At the PBEsol level, Al2Ga2N3Sb [#156] (at 5 GPa) shows an atomic volume of 13.8 Å3/atom. At the r2SCAN+D4 level, Al4NAs3 [#38] ((001) plane strained biaxially by +1.5%, remaining dimensions unchanged) (remark: doubtful: the average over energy may be far from the value at the Fermi level itself, and can even change the other way) shows a D(E) averaged from about 0.2 eV below to about 0.2 eV above E_F of 0.079 states/eV per atom. At the QSGW level, ZnO [P3m1] shows a calculated direct gap E_g,dir of 3.838 eV. Measurements on ZnO (P63mc) find a band gap of 3.44 eV. According to PBEsol, LiYPdSi [F-43m] has an elastic stiffness constant C44 of 52.49 GPa, a Hill-averaged Poisson ratio of 0.314, a longitudinal acoustic velocity (polycrystalline average) of 5.255 km s⁻¹, a polycrystalline shear wave velocity of 2.736 km s⁻¹ and a θ_D from the mean sound velocity of 360.1 K. According to WC, Bi4O7 [#2] ((100) plane strained biaxially by +3%) has a calculated band-gap energy of 1.28 eV. Measurements on unstrained Bi4O7 (P-1) find a band gap of 1.89 eV (optical gap quoted from earlier work). At the evGW@r2SCAN level, ZnHgSe2 [#8] (at 1 GPa) shows a calculated band-gap energy of 0.94 eV. At the optB88-vdW level, Zn2GeSiN4 [#121] (remark: doubtful: it includes the strain energy of another functional's geometry) shows a ΔH_f of -0.56 eV per atom. According to PET-OMat-S (machine-learned potential), BiSbV2O8 [#3] ((100) plane strained biaxially by +1.5%) has an atomic volume of 18.3 Å3/atom. According to PBEsol, SnNi2Zr [#194] has an elastic stiffness constant C33 of 245.7 GPa, an elastic stiffness constant C44 of 72.10 GPa, a Hill-averaged Poisson ratio of 0.308, a longitudinal acoustic velocity (polycrystalline average) of 5.428 km s⁻¹, a polycrystalline shear wave velocity of 2.860 km s⁻¹ and a θ_D from the mean sound velocity of 381.3 K. In the lab, SnNi2Zr (Heusler, Fm-3m) shows a Debye temperature of 318 K. According to HSE06, AuCu [#164] (keeping the PtAu lattice) has a calculated band-gap energy of 0.00 eV. At the PBEsol level, Sn3HgPb2Se6 [#12] (uniaxially strained by -2% along [010]) shows an atomic volume of 26.3 Å3/atom. At the BEEF-vdW level, Zn3Rh2IrZr3 [#189] shows a D(E) averaged from about 0.2 eV below to about 0.2 eV above E_F of 0.826 states/eV per atom.